crystal & space group & system & functional & remark & highest zone-center phonon [cm⁻¹] & measured \\
\hline
AgCuCdSnS$_4$ & I-4, #82 & - & PBEsol & without LO-TO splitting & 330 & - \\
Ti2Ag & I4/mmm & -2% uniaxial strain along [100] & LDA & without LO-TO splitting & 292 & - \\
Ra$_2$ZnF$_6$ & P-3m1, #164 & on the lattice of Ba2ZnF6 & r2SCAN & without LO-TO splitting & 466 & - \\
zinc-blende CdS & F-43m & -0.5% biaxial strain in the (110) plane & r2SCAN & without LO-TO splitting & 232 & CdS (F-43m): highest zone-centre phonon 246 cm⁻¹ (film, 4.1 nm, 100 K, in situ resonant Raman) \\